WC gives BaZrPb2O6 (P4mm) (remark: doubtful: it includes the strain energy of another functional's geometry) a heat of formation of -2.1 eV per atom.

BEEF-vdW gives Nd<sub>2</sub>Ni<sub>4</sub>AlSi<sub>3</sub> (P-4m2) a DOS within ~0.2 eV of E<sub>F</sub> of 1.031 states/eV per atom, a spin polarisation in the vicinity of the Fermi level of 38.21 % and a maximum spin magnetic moment on a single atom of 3.042 μB.

r²SCAN predicts that UWB<sub>4</sub> (Cmmm) (+3% equibiaxial strain in (001), other strain components zero) has a DOS within ~0.4 eV of E<sub>F</sub> of 0.475 states/eV per atom and a spin polarisation in the vicinity of the Fermi level of 31.90 %.

PBEsol+DMFT gives Mn<sub>2</sub>Ga<sub>3</sub> (P-3m1) a highest long-lived on-site d-electron moment in the paramagnetic (PM) phase of 1.848 μB and a max. d-shell μ<sub>inst</sub> of 2.586 μB.

r²SCAN gives CrPt<sub>4</sub> (I4/m) (remark: not the ground state) a theoretical bandgap of 0.0 eV.

r²SCAN+rVV10 predicts that C<sub>12</sub>H<sub>28</sub>NiP<sub>2</sub>Se<sub>4</sub> (P2<sub>1</sub>/c) (P = 4.5 GPa) has a distance from phosphorus to the furthest atom in its first coordination sphere of 1.817 Å and a (V − V<sub>0</sub>)/V<sub>0</sub> of -18.52 %.

r²SCAN predicts that CoPtSn<sub>8</sub> (C222) has a DOS within ~0.2 eV of E<sub>F</sub> of 0.389 states/eV per atom.

revM11 gives C<sub>2</sub>H<sub>8</sub>CdN<sub>2</sub>O<sub>4</sub>Te<sub>2</sub> (P2<sub>1</sub>/c) (P = 8 GPa) a theoretical bandgap of 8.1 eV.

OFR2 predicts that TaCd (Cmme) has a DOS within ~0.2 eV of E<sub>F</sub> of 0.480 states/eV per atom and an average band velocity magnitude at E<sub>F</sub> of 5.173 10⁵ m/s.

r²SCAN+rVV10 predicts that TaPt2Se3Te3 (P3m1) has a theoretical bandgap of 0.0 eV.

SevenNet-0 (machine-learned potential) gives V<sub>2</sub>MoPb (Ama2) a bulk modulus B of 157 GPa.

LDA gives Ge8SiC7 (P3m1) (at 1 GPa) an atomic volume of 13 A^3/atom.

r²SCAN gives Au<sub>8</sub>Ag<sub>3</sub> (C2/m) an atomic volume of 17 A^3/atom.

rVV10 gives Cr<sub>2</sub>CdC (Cm) (↑↑ spin arrangement) (remark: doubtful) a maximum spin magnetic moment on a single atom of 0.079 μB.

HSE06 predicts that CsKZn2P2 (P-3m1) has a heat of formation of -0.5 eV per atom.

PBEsol predicts that Sc2Ti2ReAl3 (I-4m2) has a theoretical bandgap of 0.0 eV.

AM05 predicts that Mo<sub>3</sub>Co<sub>3</sub>Ru<sub>2</sub> (Pmm2) has a spin polarisation in the vicinity of the Fermi level of -10.25 % and a maximum spin magnetic moment on a single atom of 1.098 μB.

r²SCAN gives Ba<sub>2</sub>Au<sub>2</sub>Zn (C2/m) a DOS within ~0.2 eV of E<sub>F</sub> of 0.656 states/eV per atom.

r²SCAN gives InAlSb<sub>2</sub> (R3m) (-1% (0001) biaxial strain) an atomic volume of 32 A^3/atom.

MS1 predicts that MgLa<sub>3</sub>Ru (Pm-3m) (+0.5% (001) biaxial strain) has a DOS within ~0.2 eV of E<sub>F</sub> of 0.915 states/eV per atom, a ΔE vs. the undeformed cell of 0.354 meV atom⁻¹ and a mean in-plane stress σ<sub>∥</sub> (positive = tensile) of 0.412 GPa.

r²SCAN predicts that Ag2Cr2SnS6 (C2/m) (C2/m order with 67% unlike pairs) has an atomic volume of 22 A^3/atom.

r²SCAN predicts that ZnPb<sub>4</sub>S<sub>5</sub> (R-3m) has a D<sub>calc</sub> of 7.192 g/cc, an average nearest-neighbor distance of 2.872 Å, a cell length a of 4.079 Å, a c of 50.68 Å and an average nearest-neighbor distance at the 6-coordinate Zn site of 2.681 Å.

GW (G0W0@HSE06) gives Ba<sub>2</sub>BiTaO<sub>6</sub> (C2/m) (uniaxial [001] strain of +1.5%) a theoretical smallest valence-to-conduction band gap at the same k-point of 3.758 eV and a median photon energy of the optical transitions of 8.257 eV. As measured, Ba2BiTaO6 (R-3) has a band gap of 3.2 eV (film, 40 nm, optical absorption).

PET-OMat-S+D3(BJ) (machine-learned potential) gives Cu<sub>2</sub>B<sub>2</sub>SSe<sub>3</sub> (P1) an atomic volume of 16 A^3/atom.

r²SCAN predicts that Sr<sub>2</sub>SnSb<sub>2</sub> (Cmc2<sub>1</sub>) (using the Sr<sub>2</sub>ZnSb<sub>2</sub> cell parameters) has a theoretical bandgap of 0.0 eV.

HSE06 predicts that KCdCrBr<sub>6</sub> (P312) (+0.5% (0001) biaxial strain) has a maximum spin magnetic moment on a single atom of 3.059 μB, a ΔE vs. the undeformed cell of 0.211 meV atom⁻¹ and a mean in-plane stress σ<sub>∥</sub> (positive = tensile) of 0.197 GPa.

HSE06 gives Ga<sub>3</sub>AlN<sub>3</sub>P (Pm) (remark: doubtful: it includes the strain energy of another functional's geometry) a heat of formation of -0.6 eV per atom.

optPBE-vdW gives Pd2CuSn4 (C2/m) a DOS within ~0.2 eV of E<sub>F</sub> of 0.367 states/eV per atom.

PBEsol gives Ti<sub>3</sub>VRh<sub>4</sub> (I4/mmm) a D<sub>calc</sub> of 8.886 g/cc, an average nearest-neighbor distance of 2.660 Å, a cell length a of 5.739 Å, a c of 6.879 Å and an average nearest-neighbor distance at the 12-coordinate Ti site of 2.730 Å.

MACE-MPA-0 (machine-learned potential) gives UCoSb (F-43m) (remark: without LO-TO splitting) a maximum zone-center phonon frequency (no LO-TO splitting) of 163 1/cm.

LAK gives Sc<sub>2</sub>SbTe (R-3m) a theoretical bandgap of 0.0 eV.

mTASK predicts that CdHg<sub>3</sub>MgS<sub>5</sub> (R3m) (P = 1.5 GPa) has a theoretical smallest valence-to-conduction band gap at the same k-point of 1.178 eV.